Simulation summary

We ran PBEsol on tetragonal Ba₂ZrSnO₆ (space group P4/mmm, tetragonal) ((100)-plane biaxial strain: +1.5%) and found that its lattice constant c is 8.403 Å, its mass per unit volume is 6.539 g/cm³, its mean distance to the closest neighbouring atom is 2.255 Å, its shortest center-to-vertex distance in the O coordination polyhedron is 2.070 Å, its distance from O to its farthest first-shell neighbor is 2.119 Å and its ε_⊥ (normal to the (100) plane) is -0.807 %.
When akimotoite (MgSiO₃) (space group R-3, rhombohedral) is calculated with SevenNet-l3i5+D3(BJ) (machine-learned potential), the volume is 9 Å³/atom. When it is measured, the volume is 8.75 Å³/atom (diffraction).